Simulation summary

CoCu in P-6m2, (11-20) slab, t_film = 7.4 Å
functional: PBEsol
work function φ: 4.52 eV

InTe in C2/m, (110) surface, 12.4 Å film
functional: PBE
computed smallest direct gap: 0.654 eV
lab value: bulk InTe (I4/mcm): band gap 0.22 eV (polycrystal, optical absorption)